First-principles data

wurtzite CuCl (10-10) surface (space group P6_3mc, No. 186), 13.3 Å slab
functional: DFT-PBE
surface energy γ: -0.13 J/m2

Ba3Al2Si2 (barium aluminum silicide), (010) slab, approximately 10 Å thick, with Sr on the outermost Ba sites
functional: DFT (r2SCAN)
work function Φ: 2.88 eV

CoPdNi intermetallic (space group I4mm, No. 107), (110) face, 5.5 Å slab
functional: DFT-PBEsol
magnetization M: 0.99 Bohr magnetons per atom

GaBi intermetallic (space group P4/nmm, No. 129), (100) face, 11.7 Å slab
functional: DFT-PBE
mean nearest-neighbour distance: 2.896 Å
film thickness t from the outermost nuclear positions: 9.424 Å
minimum atomic pair distance r_min: 2.838 Å

wurtzite MgTe (space group P63mc), (10-10) surface, 4.0 Å film
functional: DFT-PBEsol
mean nearest-neighbour distance: 2.719 Å
film thickness t from the outermost nuclear positions: 2.002 Å
minimum atomic pair distance r_min: 2.719 Å

orthorhombic PtSi (001) surface, 5.9 Å slab
functional: DFT-PBEsol
mean nearest-neighbour distance: 2.398 Å
film thickness t from the outermost nuclear positions: 4.826 Å
minimum atomic pair distance r_min: 2.375 Å

CaMg2Sb2 (space group P-3m1)
functional: DFT-PBEsol
volume per atom: 27.9 Å3/atom
expt.: volume = 28.51 Å³/atom (diffraction)

SbI3Cl5F3 (space group P1, No. 1)
functional: SevenNet-l3i5 (machine-learned potential)
remark: doubtful: it includes the strain energy of another functional's geometry
formation energy: -0.91 eV/atom

WO3 (space group Pm-3m), neutral O vacancy, 32-atom cell
functional: vdW-DF
remark: doubtful: the moment doesn't fit the electron count, so bands are partly filled on this k-mesh
total spin magnetic moment of the cell: 0.664 μ_B
largest atomic spin magnetic moment: 0.134 μ_B

MoWS2Se2 (space group Cm, No. 8), nanosheet, 1L nanosheet
functional: optB88-vdW
ionization potential: 5.69 eV

wurtzite BP
functional: DFT (LDA)
remark: doubtful: it includes the strain energy of another functional's geometry
formation energy: -0.43 eV/atom
expt.: BP (cubic, F-43m): formation enthalpy = -115.5 kJ/mol, or -0.5985 eV/atom (298 K)

monoclinic HfO2 (010) surface, 5.2 Å slab
functional: HSE06@PBE
electron affinity (EA): 1.63 eV
expt.: HfO2 (phase not stated): electron affinity = 2.7 eV